| Formula | Symmetry | System | Theory | Calculated smallest direct gap [eV] | expt. |
|---|---|---|---|---|---|
| CdSbS$_{2}$Cl (001) surface | Pnma, orthorhombic | 12.8 Å thick film | PBE | 0.936 | - |
| HfBaN$_{2}$ (11-20) surface | R3m, rhombohedral | 7.3 Å thick film | PBEsol | 0.588 | bulk HfBaN2 (P4/nmm): smallest direct gap 2.18 eV (298 K, diffuse reflectance) |